Computed values

| Crystal | Space group | System | observed | Method | Remark | Result |
|---|---|---|---|---|---|---|
| Cd1 Mn1 O6 Ti2 | R3, no. 146 | - | - | DFT (LDA) | - | magnetization M 0.5 μB/atom |
| Co1 Ni2 Sn6 | Immm, no. 71 | - | - | DFT-PBEsol | - | density of states N(E) averaged over approximately E_F ± 0.2 eV 0.403 states/eV per atom |
| ordered In0.5Ga0.5S | R3m, no. 160 | keeping the InGaSe2 lattice | - | PBE+D3(BJ) | - | wavenumber of the lowest-lying optical phonon at the Brillouin zone centre (negative if imaginary) 56.72 1/cm |
| In2Ga2SSe3 | P3m1 | -1% biaxial strain in the (0001) plane | - | DFT (LDA) | - | ΔE vs. the undeformed cell 1.658 meV atom⁻¹; average in-plane normal stress (+ tensile, − compressive) -1.073 GPa |
| ordered Si0.5Ge0.5 | Pmma, no. 51 | +1.2% uniaxial deformation along [001] | - | PET-MAD-S 1.6 (machine-learned potential) | - | wavenumber of the lowest-lying optical phonon at the Brillouin zone centre (negative if imaginary) 112.7 1/cm |
| Ge9C | Cm | +3% biaxial strain in the (010) plane | - | DFT-PBEsol | - | cell volume per atom 21 A^3/atom |
| As1 Bi3 S1 Se1 Te4 | - | two-dimensional crystal, keeping the Bi3SbSeSTe4 lattice | - | DFT-PBEsol | - | calculated direct gap E_g,dir 1.001 eV |
| wurtzite CdS | - | - | electronic permittivity 5.4 (wurtzite), refractive index 2.5 (visible spectrum) | r²SCAN+D3(BJ)-ATM | - | wavenumber of the lowest-lying optical phonon at the Brillouin zone centre (negative if imaginary) 41.05 1/cm; relative permittivity ε_r (electronic contribution, averaged over directions) 5.394; direction-averaged n(0) 2.323 |
| Li2 O6 Ti1 W1 | Pmm2, no. 25 | - | - | CHGNet 0.3.0 (machine-learned potential) | without LO-TO splitting | ω_max(Γ) 815 1/cm |
| Cu1 Fe1 Mn2 Sb2 | R3m, no. 160 | - | - | PET-OMat-S (machine-learned potential) | - | ΔE_f 0.1 eV/atom |
| MnRuAs | P-62m | at 1.5 GPa | MnRuAs (P-62m) at ambient pressure: a = 6.518, c = 3.619 Å | DFT-PBEsol | - | cell parameter a 6.426 Å; unit cell dimension c 3.558 Å; crystal density 9.042 g/cm^3; average nearest-neighbor distance ⟨d_NN⟩ 2.483 Å; shortest Ru nearest-neighbour distance 2.422 Å; maximum first-shell bond length around ruthenium 2.430 Å |
| In2AlSb2As | P3m1 | +2.4% biaxial strain in the (0001) plane | - | DFT-r2SCAN | without LO-TO splitting | ω_max(Γ) 343 1/cm |